Zn4CdS4Se in R3m, rhombohedral, +4.5% [1-100]/[0001] shear strain by PET-OMat-S (machine-learned potential) -> strain-induced change in total energy 3.304 meV per atom, stress in shear 1.033 GPa
In2Ni3Sb2 in C2/m, monoclinic, +4.5% [100]/[010] shear strain by LDA -> theoretical band gap 0.00 eV
NiCuCaP2 in I-4m2, tetragonal by BLYP -> ΔH_f -0.66 eV/atom
silver monoiodide-IV, (001)-plane biaxial strain: -1.5% by GFN1-xTB (tight binding) (remark: doubtful: it relaxed to a cell whose proportions differ from the given one's by over 8%) -> theoretical band gap 2.71 eV; vs measured: unstrained AgI (phase not stated): band gap = 2.8 eV (direct)
orthorhombic cupric selenide by PBE+D3(BJ) -> mean atomic volume 19.3 A^3/atom; vs measured: CuSe (P63/mmc): volume = 19.31 Å³/atom (diffraction)
SnGe in P3m1, trigonal, +2% biaxial (0001) strain at constant perpendicular cell length by PBEsol -> strain-induced change in total energy 7.909 meV per atom, average in-plane stress (tensile positive) 2.239 GPa
In6PAs4Sb in R3, rhombohedral by PBE+D3 (remark: doubtful: it includes the strain energy of another functional's geometry) -> ΔH_f -0.21 eV/atom
titanium(IV) oxide-II by GFN1-xTB (tight binding) -> m_h* (harmonic average over directions) 1.049 m₀; vs measured: TiO2 (anatase, I41/amd): hole mass = 0.8 m_e (298 K)
PbGe2SnTe5 in P3m1, trigonal, (0001)-plane biaxial strain: +2% by rev-vdW-DF2 -> mean atomic volume 30.6 A^3/atom
Ni5Fe2Mn in C222, orthorhombic, +3% biaxial (001) strain at constant perpendicular cell length by PBEsol -> magnetic moment 1.48 μB/atom
B6Sb in R-3m by PET-MAD-S 1.6+D3(BJ) (machine-learned potential) (remark: without LO-TO splitting) -> highest-frequency Γ mode without LO–TO splitting 1008 cm^-1
dihafnium nitride in P42/mnm, tetragonal, (001)-plane biaxial strain: +3.6% by r²SCAN (remark: without LO-TO splitting) -> highest-frequency Γ mode without LO–TO splitting 542 cm^-1
Al2BiTiO6 in R32, rhombohedral by HSE06 -> magnetic moment 0.10 μB/atom
Ge2PBr, sheet, +2.4% uniaxial strain along a shortest lattice vector, other dimensions held by PBE -> mean nearest-neighbor separation 2.506 Å, geometric thickness (center to center of the outermost atoms) 8.586 Å, minimum first-shell distance around P 2.422 Å, longest P–neighbour distance in the first coordination sphere 2.489 Å
TiSTe in P3m1, trigonal by rVV10 -> density of states N(E) averaged over approximately E_F ± 0.4 eV 0.471 states/eV per atom
InBi3N4 in I4/mmm, tetragonal by PBEsol -> theoretical band gap 0.00 eV
fluorite ruthenia, at 3 gigapascals by PET-OMAD-S (machine-learned potential) -> mean atomic volume 9.0 A^3/atom; vs measured: RuO2 (P42/mnm) at ambient pressure: volume = 10.45 Å³/atom (diffraction)
MoTa in R-3m, rhombohedral, (0001)-plane biaxial strain: +1.5% by LAK -> density of states N(E) averaged over approximately E_F ± 0.2 eV 0.805 states/eV per atom
Ni8GeSi7 in Pm, monoclinic by GFN1-xTB (tight binding) (remark: doubtful: it relaxed to a cell whose proportions differ from the given one's by over 8%) -> mean atomic volume 13.8 A^3/atom
matlockite (PbFCl) in P4/nmm, tetragonal, at 2 gigapascals by PBE0@PBE -> theoretical minimum vertical band gap 5.301 eV; vs measured: PbFCl (P4/nmm) at ambient pressure: optical gap = 4.59 eV (single crystal, transmission edge)
NiAs-type CuSn, at 3 gigapascals by PBEsol -> mean atomic volume 17.8 A^3/atom; vs measured: CuSn (P63/mmc) at ambient pressure: volume = 19.33 Å³/atom (diffraction)
niobium monophosphide in P-6m2, hexagonal by PBEsol -> density of states N(E) averaged over approximately E_F ± 0.2 eV 0.252 states/eV per atom, ⟨v_F⟩ 3.135 10⁵ m/s
barium yttrium niobate in Fm-3m, cubic, (111)-plane biaxial strain: -2% by PBEsol -> strain-induced change in total energy 9.813 meV per atom, average in-plane stress (tensile positive) -5.143 GPa
Ru2MoTi in P4/mmm, tetragonal by MS2 -> ΔH_f -0.29 eV/atom